When Cd4 Hg2 Se1 Te5 (space group Cm, no. 8) is calculated with DFT-HSE06, the theoretical energy gap is 0.8 eV.
We ran DFT-HSE06 on Cs2Rb2HgSb2 (space group R-3m) (-2% biaxial strain in the (0001) plane) and found that its theoretical energy gap is 1.3 eV.
Experiment gives unstrained TiIr (phase not stated) a band gap of 0 eV (a metal, no gap). When L10 TiIr (-2.4% [001] uniaxial strain) is calculated with DFT-HSE06, the theoretical energy gap is 0.0 eV.
When Fe5 Mn4 Si3 (space group Imm2, no. 44) is calculated with DFT-HSE06, the theoretical energy gap is 0.0 eV.
We ran LAK on Na2 Sc1 Se4 Ti1 (space group P2/m, no. 10) and found that its theoretical energy gap is 0.0 eV.
When Ag1 In2 Mn1 Te4 (space group I-42m, no. 121) (under biaxial strain of -1.5% in the (001) plane) is calculated with PBEsol+DMFT, the theoretical energy gap is 0.0 eV.
As measured, unstrained CuCNS (beta, hexagonal (rhombohedral), R3m) has a band gap of 3.6 eV (powder, UV-visible absorption). When beta-CuCNS (space group R3m, no. 160) (-1.6% [11-20] uniaxial strain) is calculated with DSH, the theoretical energy gap is 4.7 eV.
When Ga1 Hf2 N1 (space group P63/mmc, no. 194) is calculated with DFT-HSE06, the theoretical energy gap is 0.0 eV.
We ran DFT-r2SCAN on LiVRhTl (space group F-43m) and found that its theoretical energy gap is 0.6 eV.
When C16H11BrO (space group P21/c, no. 14) is calculated with r²SCAN-L, the theoretical energy gap is 2.0 eV.
When ordered In3P0.5Sb1.5Bi (space group Cm, no. 8) (+3% [001] uniaxial strain) is calculated with DFT-PBEsol, the theoretical energy gap is 0.0 eV.
When As2 Te1 Zn1 (space group R3m, no. 160) (under biaxial strain of +1% in the (0001) plane) is calculated with LC-ωPBE (remark: doubtful: the step to a band edge, which was taken from another method's bands, may not hold here), the theoretical energy gap is 4.7 eV.
When Zn2Al3 (space group P-3m1) is calculated with rMS-RPBEl, the theoretical energy gap is 0.0 eV.
When Cs3 O4 V1 (space group Imm2, no. 44) (at the lattice parameters of Cs3TaO4) is calculated with LDA+U, the theoretical energy gap is 2.9 eV.
When C6 K2 N6 Pt1 (space group P-31m, no. 162) is calculated with evGW@r²SCAN, the theoretical energy gap is 10.3 eV.
Experiment gives BaZrO3 (Pm-3m) a band gap of 4.97 eV (powder, 295 K, diffuse reflectance). We ran DFT-r2SCAN on cubic BaZrO3 (space group Pm-3m, no. 221) and found that its theoretical energy gap is 3.7 eV.